First-principles data

According to r²SCANh, nine-layer rhombohedral barium ruthenate has a lattice parameter a of 5.748 Å and a cell length c of 21.592 Å. Experiment gives it a = 5.75, c = 21.6 Å (9R, ceramic).

According to optB86b-vdW, rock-salt CsH (space group Fm-3m) has a lattice parameter a of 6.287 Å. In experiments on it, a = 6.389 Å (rock-salt).

According to optB86b-vdW, KB6 (potassium hexaboride) (space group Pm-3m) has a lattice parameter a of 4.213 Å. Experiment gives it a = 4.232 Å (CaB6 type, 300 K, X-ray diffraction).

According to DFT-r2SCAN, TbMnO3 (terbium manganite) (space group Pnma) has a lattice parameter a of 5.836 Å, a lattice constant b of 7.371 Å and a cell length c of 5.272 Å. Experimentally, it has a = 5.3, b = 5.853, c = 7.399 Å (orthorhombic perovskite, single crystal, Pbnm setting, single-crystal X-ray diffraction, on the paper's own axes).

At the RPBE level, Ga3Ge2O10Pr3S3 (space group P-62c) shows a lattice parameter a of 10.342 Å and a cell length c of 7.536 Å.

According to DFT-HSE06, B3Ba5FO9 (space group Pnma) has a lattice parameter a of 7.671 Å, a lattice constant b of 14.912 Å and a cell length c of 10.282 Å. As measured, it has a = 7.608, b = 14.83, c = 10.287 Å (orthorhombic, Sr5(BO3)3F type, Pnma setting, X-ray diffraction, on the paper's own axes).

At the rev-vdW-DF2 level, wurtzite cadmium sulfide shows a lattice parameter a of 4.161 Å and a cell length c of 6.782 Å. In the lab, it shows a = 4.135, c = 6.749 Å (hexagonal).

According to r²SCAN0, SrB6 (strontium hexaboride) (space group Pm-3m) has a lattice parameter a of 4.179 Å. When it is measured, a = 4.195 Å (CaB6 type).

According to B3LYP, Hg2SO4 (mercurous sulfate) (space group P2/c) has a lattice parameter a of 6.317 Å, a lattice constant b of 4.715 Å, a cell length c of 8.710 Å and an angle β between lattice vectors a and c of 93.32 deg. In the lab, Hg2SO4 (P2/c) shows a = 6.277, b = 4.429, c = 8.36 Å (single crystal, 295 K, single-crystal X-ray diffraction, on the paper's own axes).

At the MS2 level, rhodochrosite (MnCO3) (space group R-3c) shows a lattice parameter a of 4.768 Å and a cell length c of 15.616 Å. In the lab, it shows a = 4.775, c = 15.648 Å (single crystal, single-crystal X-ray diffraction).

At the DFT-r2SCAN level, AlO8Te2V (space group P21/c) shows a lattice parameter a of 8.009 Å, a lattice constant b of 4.825 Å, a cell length c of 17.666 Å and an angle β between lattice vectors a and c of 112.89 deg. Experiment gives AlO8Te2V (P21/c) a = 7.935 Å (298 K, X-ray diffraction, on the paper's own axes).

At the r²SCAN+D4 level, VCl3 (vanadium(III) chloride) (space group R-3) shows a lattice parameter a of 6.091 Å and a cell length c of 17.528 Å. Measurements on VCl3 (R-3) find a = 6.02, c = 17.38 Å (DO5).

According to DFT-PBE, GdRh2 (space group Fd-3m) has a lattice parameter a of 7.575 Å. Measurements on it find a = 7.514 Å (C15 Cu2Mg type).

At the vdW-DF-cx level, Ni3B (space group Pnma) shows a lattice parameter a of 5.143 Å, a lattice constant b of 6.568 Å and a cell length c of 4.352 Å. In the lab, it shows a = 5.222, b = 6.617, c = 4.392 Å (293 K, diffraction, on the paper's own axes).

According to BLYP, hcp chromium monohydride has a lattice parameter a of 2.704 Å and a cell length c of 4.399 Å. Measurements on CrH (P63/mmc) find a = 2.719, c = 4.433 Å (powder, 8 K, neutron diffraction).

According to r²SCAN+D4, skutterudite rhodium triarsenide has a lattice parameter a of 8.469 Å. Measurements on it find a = 8.443 Å (skutterudite, 298 K).

At the DFT-r2SCAN level, OsTe2 (osmium ditelluride) (space group Pa-3) shows a lattice parameter a of 6.437 Å. In the lab, OsTe2 (Pa-3) shows a = 6.397 Å (pyrite).

At the PBE+D3 level, cubic silicon pyrophosphate (space group Pa-3) shows a lattice parameter a of 7.692 Å. Experiment gives it a = 7.46 Å (cubic high-temperature form, X-ray powder diffraction).

At the vdW-DF-cx level, Cs2ZnSn3Se8 (space group P212121) shows a lattice parameter a of 7.792 Å, a lattice constant b of 12.431 Å and a cell length c of 18.343 Å. Measurements on Cs2ZnSn3Se8 (P212121) find a = 7.815, b = 12.653, c = 18.375 Å (293 K, diffraction, on the paper's own axes).

According to revPBE, T1-pentamolybdenum trisilicide has a lattice parameter a of 9.715 Å and a cell length c of 4.934 Å. As measured, it has a = 9.642, c = 4.909 Å.

At the r²SCANh level, HoRh (space group Pm-3m) shows a lattice parameter a of 3.375 Å. In the lab, HoRh (Pm-3m) shows a = 3.388 Å (diffraction).

At the r²SCAN0 level, AgI3O9Pd (space group P-1) shows a lattice parameter a of 7.411 Å, a lattice constant b of 8.030 Å, a cell length c of 8.495 Å, an α of 63.18 deg, an angle β between lattice vectors a and c of 77.09 deg and a unit-cell parameter γ of 82.76 deg.

At the vdW-DF2 level, kagome Fe3Sn2 shows a lattice parameter a of 5.499 Å and a cell length c of 20.490 Å. As measured, Fe3Sn2 (R-3m) has a = 5.344, c = 19.845 Å (rhombohedral).

At the MS2 level, Pb (lead) (space group Fm-3m) shows a lattice parameter a of 4.914 Å. Experiment gives it a = 4.951 Å (fcc, 298 K).

According to vdW-DF2, Ga3Rh (space group P42/mnm) has a lattice parameter a of 6.791 Å and a cell length c of 7.110 Å. Experiment gives Ga3Rh (P42/mnm) a = 6.481, c = 6.527 Å (powder XRD).

According to PBE+D3, CdI2-type MgI2 (space group P-3m1) has a lattice parameter a of 4.124 Å and a cell length c of 6.831 Å. Experimentally, MgI2 (P-3m1) has a = 4.148, c = 6.894 Å (hexagonal).

At the AM05 level, Cl5Hg7InS6 (space group P-1) shows a lattice parameter a of 7.547 Å, a lattice constant b of 10.965 Å, a cell length c of 14.009 Å, an α of 110.67 deg, an angle β between lattice vectors a and c of 107.21 deg and a unit-cell parameter γ of 90.71 deg.

At the AM05 level, rock-salt TiN (space group Fm-3m) shows a lattice parameter a of 4.199 Å. Experimentally, TiN (Fm-3m) has a = 4.241 Å (powder, diffraction database).

According to B3LYP, Na2OSb2Ti2 (space group I4/mmm) has a lattice parameter a of 4.242 Å and a cell length c of 16.625 Å. In experiments on it, a = 4.153, c = 16.56 Å (diffraction).

According to r²SCAN+rVV10, HgIn2Se4 (space group I-4) has a lattice parameter a of 5.877 Å and a cell length c of 11.575 Å. In the lab, it shows a = 5.764, c = 11.8 Å.

At the AM05 level, SbSeI (antimony selenoiodide) (space group Pnma) (remark: it relaxed far from the starting structure) shows a lattice parameter a of 8.786 Å, a lattice constant b of 4.107 Å and a cell length c of 11.563 Å. When it is measured, a = 8.708, b = 4.131, c = 10.422 Å (on the paper's own axes).

At the DFT (LDA) level, K2S (potassium sulfide) (space group Fm-3m) shows a lattice parameter a of 7.188 Å. Experiment gives it a = 7.39 Å (fluorite, X-ray diffraction).